Computed values

Within PET-OMAD-S (machine-learned potential), rutile SnO$_{2}$ [P4$_{2}$/mnm] is found to have a cell volume per atom of 12.2 Å³ per atom. Experimentally, it has a volume of 11.92 Å³/atom (diffraction). Within GGA-PBEsol, AlLa$_{2}$Mg [Fm-3m] is found to have a cell volume per atom of 27.8 Å³ per atom. Within vdW-DF3-opt2, Ru$_{3}$WTa$_{2}$ [Amm2] is found to have an electronic DOS in a window of about ±0.2 eV centered on the Fermi energy of 0.763 states/eV per atom. PtCa$_{2}$Se [R-3m] was studied in PET-MAD-S 1.6+D3(BJ) (machine-learned potential), where its formation energy from the elements equals -1.46 eV atom⁻¹.